Computed values

According to DFT (PBEsol), PdNi<sub>2</sub>Al (P4/mmm, no. 123) (uniaxial strain ∥ [001]: -1%) has a density of states within about 0.2 eV of the Fermi level of 0.885 states/eV per atom, a mean Fermi velocity of 2.628 10⁵ m/s, a spin polarisation near the Fermi level of -37.55 %, a largest spin moment on one atom of 0.301 μB, an energy relative to the unstrained cell of 0.592 meV/atom and a uniaxial stress, positive in tension of -1.427 GPa. According to hybrid DFT (HSE06), CrFeB<sub>2</sub> (Amm2, no. 38) (remark: doubtful) has a formation energy of -0.13 eV/atom. According to LAK, Ac2SeSTe (P3m1) (remark: doubtful: it includes the strain energy of another functional's geometry) has an energy of mixing from Ac2S2Te and Ac2Se2Te in the P-3m1 structure of 14.30 meV/atom. According to DFT (r2SCAN), Al<sub>2</sub>SiTe (I-42d, no. 122) (remark: doubtful) has a mean electron effective mass of 0.34 m_e. At the HISS level, Ta<sub>5</sub>Rh<sub>2</sub> (I4/mmm, no. 139) shows a volume of 16.8 Å³/atom. According to HSEsol, Ti<sub>6</sub>GeSi<sub>2</sub> (P-62m, no. 189) has a density of states within about 0.2 eV of the Fermi level of 0.421 states/eV per atom. According to PET-OMAD-S (machine-learned potential), PtTiCuAl3 (Pmm2) has a lowest optical phonon at the zone centre (negative if imaginary) of 122.3 cm⁻¹. According to MACE-MPA-0 (machine-learned potential), AlTiTa (P4/nmm, no. 129) has a bulk modulus of 130 GPa. At the r2SCAN-L level, Al5P3As2 (R3m) (+2.4% biaxial strain in the (0001) plane, other dimensions held) shows an energy relative to the unstrained cell of 14.85 meV/atom and a mean in-plane stress, positive in tension of 4.516 GPa. According to GW (G0W0 from HSE06), beta-TeO<sub>3</sub> (under biaxial strain of -3% in the (11-20) plane) has a calculated band gap of 4.34 eV. In the lab, unstrained TeO3 (VF3-type rhombohedral (phase I, beta-TeO3), R-3c) shows a band gap of 3.25 eV (powder). According to hybrid DFT (HSE06), Zr<sub>2</sub>Co<sub>2</sub>Ni (Immm, no. 71) (remark: doubtful: it relaxed to a cell whose proportions differ from the given one's by over 8%) has a lowest optical phonon at the zone centre (negative if imaginary) of 118.2 cm⁻¹. At the LAK level, Cd<sub>2</sub>Zn<sub>2</sub>Se<sub>3</sub>Te (Pm, no. 6) (shear strain of +2.25% between the [001] and [010] directions) shows a calculated band gap of 1.49 eV. According to PET-OMat-S (machine-learned potential), Hf<sub>2</sub>Cr<sub>3</sub>Pt (R-3m, no. 166) has a lowest optical phonon at the zone centre (negative if imaginary) of 100.0 cm⁻¹. At the GFN1-xTB (tight binding) level, SiGe (Iba2, no. 45) shows a density of states within about 0.4 eV of the Fermi level of 0.178 states/eV per atom, a highest zone-centre vibration of the computed cell of 346.0 cm⁻¹ and an energy of mixing from Si and Ge in the Ia-3 structure of -70.25 meV/atom. According to HSE03, NiCu<sub>4</sub> (I4/m, no. 87) (under biaxial strain of +2.4% in the (001) plane) has a volume of 11.8 Å³/atom. According to DFT-LDA, Ge2In2STe4 (P-3m1) (on the lattice of Sn2In2STe4) has a lowest optical phonon at the zone centre (negative if imaginary) of -126.9 cm⁻¹.